First-principles data

[PBEsol] hexagonal rhenium diboride: elastic stiffness coefficient c33 = 1063 GPa, elastic stiffness coefficient c44 = 278 GPa, elastic stiffness coefficient c66 = 246 GPa [observed: C33 = 1023 GPa (hexagonal ReB2 type, 295 K, resonant ultrasound spectroscopy), C44 = 269 GPa (hexagonal ReB2 type, 295 K, resonant ultrasound spectroscopy), C66 = 241 GPa (hexagonal ReB2 type, 295 K, resonant ultrasound spectroscopy)]